Computed values

Within r²SCAN+rVV10 and HSE06, C₃H₁₀Mn₂N₂Se₂ (Cmc2₁) is found to have an optical permittivity ε_opt of 3.51, an ionic permittivity of 1.25, a refraction index of 1.87, a double refraction of 0.152, a R (below Eg) of 0.092 and an electronic polarisability of 23.7 Å³ per formula unit.
Free holes in RbPO₂F₂ (Pnma) was studied in HSE06 + SOC (remark: The holes are so heavy that they may hop rather than move in bands, which the calculation assumes), where its 900 K Seebeck coefficient when doped to 1e+18 carriers per cubic centimeter equals 829 uV/K, its 900 K Seebeck coefficient when doped to 1e+19 carriers per cubic centimeter equals 630 uV/K, its 900 K Seebeck coefficient when doped to 1e+20 carriers per cubic centimeter equals 432 uV/K and its 900 K Seebeck coefficient when doped to 1e+21 carriers per cubic centimeter equals 230 uV/K.
Within DFT (r2SCAN), α-LaSc₃B₄O₁₂ is found to have a low-frequency dielectric constant of 14.6.
When AlPS4 (P222) is measured, the volume is 23.99 Å³/atom (diffraction). AlPS4 (P222) was studied in r²SCAN+rVV10, where its mean atomic volume equals 25.2 Å^3/atom.
Electrons in CdSnF6 (R-3) was studied in r²SCAN + SOC, where its 600 K Seebeck coefficient when doped to 1e+18 carriers per cubic centimeter equals -502 uV/K, its 600 K Seebeck coefficient when doped to 1e+19 carriers per cubic centimeter equals -306 uV/K and its 600 K Seebeck coefficient when doped to 1e+20 carriers per cubic centimeter equals -130 uV/K.
CaHI (P4/nmm) was studied in r²SCAN+rVV10 and r²SCAN, where its vibrational frequency with the highest IR intensity equals 802 cm-1, its maximum IR mode intensity equals 2153 km/mol, its total integrated IR intensity equals 3267 km/mol and its highest LO frequency of the IR-active modes equals 1062 cm-1.
SnAg₂BaSe₂S₂ (C2) was studied in r²SCAN+rVV10 and r²SCAN, where its single-crystal elastic constant C11 equals 73.3 GPa, its single-crystal elastic constant C12 equals 24.4 GPa, its single-crystal elastic constant C13 equals 33.8 GPa, its single-crystal elastic constant C22 equals 49.6 GPa, its single-crystal elastic constant C23 equals 26.8 GPa and its single-crystal elastic constant C33 equals 73.6 GPa.
Within DFT (r2SCAN), BeCu₂SiS₄ (I4̄2m) (at a temperature of 300 K) is found to have a phonon frequency below which 50% of the heat is carried for a grain size of 100 nm of 79 cm-1 and a phonon frequency below which 90% of the heat is carried for a grain size of 100 nm of 181 cm-1.